DFT results

Task: estimate the PBEsol result for AuCu3-type Ga3Sc.
Answer: Poisson's ratio (Hill average) 0.275, longitudinal speed of sound in a polycrystal 4.739 km/s, transverse speed of sound in a polycrystal 2.640 km/s and elastic Debye temperature 342.9 K

Q: What does PBEsol give for SnCSi2O8 [#5]?
A: The electron effective mass is 0.68 electron masses.

Q: What does LDA give for cubic Heusler Mn3Ge [#225] (remark: doubtful)?
A: The density of states within about 0.2 eV of the Fermi level is 1.025 states/eV per atom, the mean Fermi velocity is 1.756 10⁵ m/s, the spin polarisation near the Fermi level is 68.99 % and the largest spin moment on one atom is 2.265 μB.
Measurements on Mn3Ge (P63/mmc) find an ordered moment of 2.5 μB (for Mn, roughly, at 100 K, by neutron diffraction, on a powder).

Task: estimate the MACE-MPA-0 (machine-learned potential) result for IrRu2HfO8 [#12] (uniaxial strain ε = -1.2% along [100]).
Answer: energy relative to the unstrained cell 0.455 meV/atom and uniaxial stress, positive in tension -0.998 GPa

Task: estimate the optB86b-vdW result for NiPdGeSi [#25] (external pressure of 3 GPa).
Answer: volume 13.6 Å³ per atom

Q: What does PBE give for Al2CuAg [#160] ((11-20)-plane biaxial strain: -1%)?
A: The lattice constant a is 2.871 Å, the lattice constant c is 25.68 Å, the density is 6.064 g/cm³, the mean distance to the nearest neighbour is 2.637 Å, the shortest distance from Cu to its first shell of neighbours is 2.528 Å and the longest distance from Cu to its first shell of neighbours is 2.914 Å.

Task: estimate the LDA (VWN) result for Mo3W2TaC6 [#156].
Answer: density of states within about 0.4 eV of the Fermi level 0.288 states/eV per atom

Task: estimate the HSE06@PBE result for a two-dimensional (2D) nanosheet of PbO (+1.5% equibiaxial in-plane strain).
Answer: electron affinity 1.88 eV

Task: estimate the r2SCAN result for Ta2S5 [#10] (external pressure of 3 GPa).
Answer: density of states within about 0.2 eV of the Fermi level 0.468 states/eV per atom and enthalpy relative to the Cmmm structure -0.310 meV/atom

Task: estimate the PBE result for Zr4SiC [Imma] (+1.6% biaxial strain in the (001) plane).
Answer: density of states within about 0.4 eV of the Fermi level 0.636 states/eV per atom

Q: What does HSE06@PBE give for AlAs (external pressure of 6 GPa)?
A: The calculated band gap is 2.03 eV.
When AlAs (F-43m) at ambient pressure is measured, the band gap is 2.16 eV (approximate).

Task: estimate the PET-OMat-S (machine-learned potential) result for Au3In4Sn2 [P-3m1] (P-3m1 order with 67% unlike pairs).
Answer: elastic Debye temperature 140.5 K

Task: estimate the r2SCAN+rVV10 result for NbMo2ReS8 [P3m1] (-3% biaxial strain in the (0001) plane).
Answer: density of states within about 0.4 eV of the Fermi level 0.334 states/eV per atom and spin polarisation near the Fermi level 25.23 %

Q: What does PBE give for Ni16V6P7 [#225]?
A: The lattice constant a is 10.94 Å.

Q: What does revTPSS give for TaZrC2 [#166] (shear strain of +1.5% between the [1-100] and [0001] directions)?
A: The density of states within about 0.2 eV of the Fermi level is 0.283 states/eV per atom, the mean Fermi velocity is 7.244 10⁵ m/s, the energy relative to the unstrained cell is 2.039 meV/atom and the shear stress is 3.593 GPa.

Q: What does r2SCAN+rVV10 give for ReMoS3Se [#156]?
A: The magnetic moment is 0.11 μB per atom.

Task: estimate the PBE+D3(BJ) result for ScBiSeTe2 [#160].
Answer: volume 28.8 Å³ per atom

Q: What does PBEsol give for Cr2AlNbSe6 [R3] (+1.5% biaxial strain in the (0001) plane)?
A: The volume is 19.9 Å³ per atom.

Q: What does PET-OMat-S (machine-learned potential) give for Ti3WC4 [#166] ((0001)-plane biaxial strain: -2%)?
A: The volume is 10.0 Å³ per atom.

Task: estimate the LDA result for Sr2TiSnO6 [I4/m] (+1.5% uniaxial strain along [001], other dimensions held).
Answer: energy relative to the unstrained cell 2.824 meV/atom and uniaxial stress, positive in tension 4.794 GPa

Task: estimate the PBEsol result for TiSiC2 [#186].
Answer: hole mass (harmonic mean over directions) 0.574 m_e

Task: estimate the HSE06 result for rutile TiO2 [#136] (uniaxial strain ε = +1% along [100]).
Answer: calculated band gap 3.40 eV
Experimentally, unstrained TiO2 (rutile, P42/mnm) has a band gap of 3.0 eV (direct).

Task: estimate the MACE-MPA-0 (machine-learned potential) result for PbSnHfNbO6 [F-43m] (remark: without LO-TO splitting).
Answer: highest zone-center phonon 714 cm⁻¹

Q: What does PBE give for MnSrSbF [#129] ((001) plane strained biaxially by +1.5%, remaining dimensions unchanged)?
A: The magnetic moment is 0.00 μB per atom.

Task: estimate the PBEsol result for monoclinic ZrO2 (external pressure of 7.5 GPa).
Answer: lowest optical phonon at the zone centre (negative if imaginary) 175.8 cm⁻¹, mean electronic relative permittivity 5.407 and long-wavelength refractive index (mean over directions) 2.325
Experiment gives ZrO2 (baddeleyite, P21/c) at ambient pressure a refractive index of 2.2 (at 589 nm). Experiment gives ZrO2 (phase not stated) at ambient pressure an electronic permittivity of 4.8 (from refractive index squared).

Task: estimate the PBEsol result for InPdAg2Au [#160] ((0001) plane strained biaxially by -3.6%, remaining dimensions unchanged).
Answer: density of states within about 0.2 eV of the Fermi level 0.293 states/eV per atom, energy relative to the unstrained cell 40.15 meV/atom and mean in-plane stress, positive in tension -11.61 GPa

Q: What does PBE give for ordered Mg0.25Cd0.75 [#187]?
A: The elastic constant C33 is 65.21 GPa, the elastic constant C44 is 8.98 GPa, the Poisson's ratio (Hill average) is 0.399, the longitudinal speed of sound in a polycrystal is 2.840 km/s, the transverse speed of sound in a polycrystal is 1.166 km/s and the elastic Debye temperature is 139.4 K.

Q: What does rigid-ion Morse (force field) give for MgZn4O5 [C2/m] (+1.5% uniaxial strain along [001])?
A: The energy relative to the unstrained cell is 1.894 meV/atom and the uniaxial stress, positive in tension is 4.460 GPa.

Q: What does rVV10 give for WMoTe4 [P-6m2]?
A: The lattice constant a is 3.605 Å, the lattice constant c is 14.27 Å, the density is 8.171 g/cm³ and the mean distance to the nearest neighbour is 2.772 Å.

Q: What does PBE give for WCu [P4/nmm]?
A: The density of states within about 0.2 eV of the Fermi level is 0.559 states/eV per atom and the mean Fermi velocity is 4.089 10⁵ m/s.

Q: What does r2SCAN+D3(BJ) give for ordered GaSe0.25S0.75 [#156] ((0001)-plane biaxial strain: +1.5%)?
A: The hole mass (harmonic mean over directions) is 0.412 m_e, the energy relative to the unstrained cell is 3.994 meV/atom and the mean in-plane stress, positive in tension is 2.030 GPa.

Q: What does PBEsol give for Cs2SiP2 [#72] (uniaxial strain ε = -1.5% along [010])?
A: The volume is 31.6 Å³ per atom.
In the lab, unstrained Cs2SiP2 (Ibam) shows a volume of 32.66 Å³/atom (diffraction).